Computed values

In the lab, BiTeI (P3m1) shows a formation enthalpy of -82.58 kJ/mol (298 K, EMF data of Aliev and Babanly 2008). With r²SCAN, corrected for spin-orbit coupling, we obtain for trigonal BiTeI (bismuth telluroiodide) (space group P3m1, #156) a ΔH_f of -0.34 eV atom⁻¹. With r2SCAN meta-GGA, we obtain for B2 nitinol (space group Pm3̄m, #221) a crystal cohesive energy of 4.98 eV atom⁻¹. With DFT (PBE), we obtain for cubic CdSc₂S₄ (space group Fd3̄m, #227) an average volume per atom of 22.6 Å³ per atom. With optB88-vdW, we obtain for stibnite-type bismuth sulfide (remark: without LO-TO splitting) a highest optical phonon frequency at Γ of 285 cm^-1. Calculations on rutile manganese(II) fluoride with B3LYP (remark: in its own antiferromagnetic order) yield a magnetic moment of 0.00 Bohr magnetons per atom. Experiment gives UO2 (Fm-3m) a shear modulus of 87 GPa (cubic, 293 K, polycrystal average from single-crystal data), a Young's modulus of 221 GPa (isotropic average of measured elastic constants), a Poisson's ratio of 0.32, a C11 of 396 GPa (298 K, ultrasonic pulse) and a C12 of 118.7 GPa (experiment of Fritz). Calculations on fluorite uranium dioxide with RPBE yield a G_iso of 80.5 GPa, a polycrystalline elastic modulus E of 211 GPa, an orientation-averaged Poisson's ratio of 0.311, a C11 of 355 GPa, a C12 of 101 GPa and a C13 of 101 GPa. Experiment gives Ba3GeS5 (Pnma) a = 12.053, b = 9.55, c = 8.598 Å (296 K, diffraction, on the paper's own axes). Calculations on orthorhombic Ba₃GeS₅ (space group Pnma, #62) with PBE+D3 yield a unit-cell parameter a of 11.919 Å, a b of 9.538 Å and a length of lattice vector c of 8.577 Å. Calculations on chalcopyrite copper gallium telluride with BEEF-vdW yield a C33 of 61.4 GPa, a C44 of 30.1 GPa and a C66 of 30.4 GPa. Experiment gives Na2O (Fm-3m) a cohesive energy of 210 kcal/mol (298 K). With r²SCAN+rVV10, we obtain for cubic Na₂O (sodium oxide) (space group Fm3̄m, #225) a crystal cohesive energy of 3.09 eV atom⁻¹. With DFT-LDA, we obtain for monoclinic CuO (space group C2/c) a magnetic moment of 0.00 Bohr magnetons per atom. With HSE06, corrected for spin-orbit coupling, we obtain for stannite copper cadmium tin selenide (space group I4̄2m, #121) a ΔH_f of -0.50 eV atom⁻¹. Calculations on EuO (space group Fm-3m) (on the r2SCAN structure) with RPA yield a crystal cohesive energy of 5.25 eV atom⁻¹. In the lab, RbFeMo2O8 (P-3m1) shows a = 5.69, c = 7.48 Å. With AM05, we obtain for RbFeMo2O8 (space group P-3m1) a unit-cell parameter a of 5.709 Å and a length of lattice vector c of 7.719 Å. With RPA, we obtain for orthorhombic lithium borohydride (single point on the r2SCAN geometry) a crystal cohesive energy of 3.08 eV atom⁻¹. In the lab, Eu3In2P4 (Pnnm) shows a band gap of 0.5 eV (approximate, from Eg/2kT fit over 130-300 K, resistivity vs temperature). Calculations on orthorhombic Eu₃In₂P₄ (space group Pnnm, #58) with HSE06 hybrid DFT yield a theoretical band gap of 0.51 eV. Calculations on cubic Ca₃Cr₂Si₃O₁₂ (space group Ia3̄d, #230) with r²SCAN+rVV10 yield a crystal cohesive energy of 6.29 eV atom⁻¹.